DFT results

| Compound | Space group | Case | Functional | Remark | Result | measured |
|---|---|---|---|---|---|---|
| monoclinic PtLa₆Se₅ | C2/m, #12 | substitutional Sr impurity at the La site (Sr_La) (site 1 of 2), site fraction 1/18 | r²SCAN+SOC | doubtful: it includes the strain energy of another functional's geometry | substitution energy 0.26 eV | - |
| Li3As | Immm | - | PBEsol+D3(BJ) | - | average volume per atom 13.2 Å3/atom | Li3As (P63/mmc): volume 16.27 Å³/atom (diffraction) |
| rhombohedral BiHgAs | R3m, #160 | (112̄0) face, film thickness 10.0 Å | HSE06 hybrid DFT | - | calculated band gap 0.76 eV | - |
| monoclinic AuPd₃Te₈ | C2/m, #12 | substitutional Cu impurity at the Au site (Cu_Au), site fraction 1/4 | HISS | - | density of states N(E) averaged over approximately E_F ± 0.4 eV 0.325 states/eV per atom | - |
| V2WCr3 | Cmmm | (100) surface, 4.1 Å film | HSEsol | - | density of states N(E) averaged over approximately E_F ± 0.2 eV 0.840 states/eV per atom | - |
| cubic Ti₃MgC | Pm3̄m, #221 | neutral Mg antisite on the Ti site (Mg_Ti), supercell size: 40 atoms | DFT-LDA | - | density of states N(E) averaged over approximately E_F ± 0.4 eV 0.686 states/eV per atom | - |
| Co3Pt | I4/mmm | (100) surface, 9.0 Å film | HSEsol | doubtful: the cells may be in different spin or electronic states, so their differences needn't come from the stated change | work function φ 4.55 eV | - |
| monoclinic TiZrTe₄ | P2/m, #10 | - | HSE06+D3(BJ) | - | density of states N(E) averaged over approximately E_F ± 0.4 eV 0.256 states/eV per atom | - |
| rhombohedral platinum disulfide (PtS₂) | R3̄m, #166 | free-standing 2D crystal, 3-layer | rev-vdW-DF2 | - | harmonic mean of the directional hole effective masses 0.720 m0 | - |
| Ta6Cr5Mn | Immm | (001) surface, 19.4 Å film | r²SCAN+rVV10 | - | calculated band gap 0.00 eV | - |
| AsO2 | - | Br substituting for O (site 1 of 3) in a sheet, 1 in 16 | DFT (PBEsol) | - | net magnetic moment of the simulation cell (spin only) 1 μB; largest local magnetic moment (spin contribution) 0.317 μB | - |
| hexagonal ZnPd₅ | P6̄2m, #189 | (101̄0) face, film thickness 4.1 Å | DFT (PBEsol) | - | density of states N(E) averaged over approximately E_F ± 0.2 eV 1.815 states/eV per atom | - |
| monoclinic AlGa₅InSb₇ | Cm, #8 | neutral Sb vacancy (V_Sb) (site 4 of 7), relative to the pure elements, supercell of 28 atoms | optB88-vdW | doubtful: it includes the strain energy of another functional's geometry | ΔE_f 1.78 eV | - |
| monoclinic MoWSSe₃ | Pm, #6 | free-standing 2D crystal, number of layers: 1 | DFT-LDA | - | calculated minimum vertical band gap 1.489 eV | - |
| orthorhombic Sn₅Ag | Cmmm, #65 | (010) face, film thickness 22.0 Å | DFT-LDA | doubtful | density of states N(E) averaged over approximately E_F ± 0.2 eV 0.453 states/eV per atom | - |
| trigonal RuNb₂ | P3̄m1, #164 | (112̄0) face, film thickness 4.5 Å | r2SCAN meta-GGA | - | work function φ 4.32 eV | - |